When NbTaP2 (P1) (Imm2-type ordering) is calculated with PET-MAD-S 1.6+D3(BJ) (machine-learned potential), the energy relative to the Pc ordering is -1.183 meV atom⁻¹.

We ran SevenNet-l3i5 (machine-learned potential) on VWTi2O8 (Cmmm) (remark: not the ground state) and found that its average volume per atom is 11.1 A^3/atom.

We ran HSE06 on CuAu-ordered GaAlN2 (P-4m2) (-2% uniaxial strain along [001]) and found that its theoretical energy gap is 4.21 eV.

In the lab, unstrained HfO2 (P21/c) shows a volume of 11.53 Å³/atom (diffraction). We ran PET-MAD-S 1.6 (machine-learned potential) on monoclinic HfO2 (+2.4% axial strain in the [010] direction) and found that its average volume per atom is 11.6 A^3/atom.